DFT results

Formula & Space group & Case & Method & Remark & Result & experimental value \\
\hline
Ge2SSe & - & 2D slab, +2% biaxial strain in its plane & r2SCAN & doubtful: it relaxed to a cell whose proportions differ from the given one's by over 8% & lowest ω_opt(Γ) (< 0 if imaginary) 37.61 1/cm & - \\
AsFNb & Cmmm & - & PBEsol & - & near-Fermi-level density of states (DOS, window half-width ≈ 0.2 eV) 0.574 states/eV per atom & - \\
AlGaInP3 & P3m1 & +2% biaxial strain in the (0001) plane, other dimensions held & HSE06@PBE & - & computed bandgap energy 1.72 eV & - \\
beta-cobalt metal & - & spins ferromagnetic & LDA & - & near-Fermi-level density of states (DOS, window half-width ≈ 0.4 eV) 1.263 states/eV per atom; degree of spin polarisation around EF -42.45 %; highest spin magnetic moment among all atomic sites 1.610 μ_B & Co (cubic close-packed (fcc), nanocrystalline, Fm-3m): ordered moment 1.8 μB (film, 21.6 nm, for Co, 300 K, SQUID magnetometry) \\
NbReS4 & - & 2D slab, +0.8% biaxial strain in its plane & PBE & - & hole conductivity effective mass (directional harmonic mean) 1.914 m₀; strain energy per atom 1.651 meV per atom; mean in-plane stress (σxx + σyy)/2 (negative in compression) 1.234 N/m & - \\
Al4Ni3 & C2/m & - & MEAM (force field) & doubtful: it relaxed to a cell whose proportions differ from the given one's by over 8% & bulk modulus B 113 GPa & - \\
cubic perovskite barium metatitanate & - & -1% biaxial strain in the (001) plane & PBEsol & - & computed bandgap energy 1.70 eV & unstrained BaTiO3 (Pm-3m): band gap 3.41 eV (thermal gap from high-temperature equilibrium conductivity (above 600 C), conductivity minimum vs PO2) \\
NbOCl3 (niobium oxide trichloride) & P42/mnm & at 4.5 GPa & rSCAN & - & electron effective mass m* 0.97 m₀ & - \\
AlBGa2N4 & Pm & -3% biaxial strain in the (001) plane, other dimensions held & HSE06@PBE & - & computed lowest direct band-gap energy E_dir 3.599 eV & - \\
MgMnPt4 & I4/mcm & - & PBE & - & average volume per atom 16.2 Å³/atom & - \\
Fe4O3S3 & R32 & - & PBE & not the ground state; doubtful: the run may have ended in a false, metastable or unconverged electronic or spin state & average volume per atom 12.3 Å³/atom & - \\
wurtzite gallium monophosphide & P63mc & - & GW (G0W0 from PBE) & - & computed lowest direct band-gap energy E_dir 1.891 eV & GaP (P63mc): band gap 2.19 eV (nanostructure, film, 10 K, photoluminescence excitation) \\
N2NbZr & P4/mmm & -0.5% biaxial strain in the (001) plane & MACE-MPA-0 (machine-learned potential) & - & strain energy per atom 1.088 meV per atom; half-trace of the in-plane stress tensor (compression negative) -3.043 GPa & - \\
BaSrZr2O6 & P4/mmm & +6.75% shear strain between [100] and [001] & rigid-ion Morse (force field) & - & strain energy per atom 15.79 meV per atom; τ 5.178 GPa & - \\
CdMnO2 & R-3m & +0.75% biaxial strain in the (0001) plane & PBE & not the ground state & computed bandgap energy 0.00 eV & - \\
CsCl-type TiZn & - & +0.8% biaxial strain in the (001) plane & WC & - & lowest ω_opt(Γ) (< 0 if imaginary) 228.8 1/cm & - \\
Be3Se4Zn & P3m1 & - & PBEsol & - & heat of formation -0.73 eV atom⁻¹ & - \\
Ge2Sc2Te5 & P-3m1 & +0.8% biaxial strain in the (0001) plane & HSE06 & - & computed bandgap energy 1.06 eV & - \\
LaNbO6Pb2 & Pmm2 & - & LDA & - & electron effective mass m* 0.39 m₀ & - \\
Mo3W & P4/mmm & +0.75% biaxial strain in the (001) plane & PBEsol & - & strain perpendicular to the (001) plane -0.534 % & - \\
KLaSi4 & Pmmm & +2% biaxial strain in the (100) plane & MACE-MPA-0 (machine-learned potential) & - & strain energy per atom 3.708 meV per atom; half-trace of the in-plane stress tensor (compression negative) 1.274 GPa & - \\
Cu3Ni2 & R-3m & - & PBEsol & doubtful & net magnetization 0.06 μB/atom & - \\
MgZn3O4 & P3m1 & -2.25% biaxial strain in the (10-10) plane, other dimensions held & vdW-DF-C09 & - & electron effective mass m* 0.21 m₀ & - \\
ScF3 & R-3c & on the lattice of InF3 & r2SCAN & - & computed lowest direct band-gap energy E_dir 7.240 eV & - \\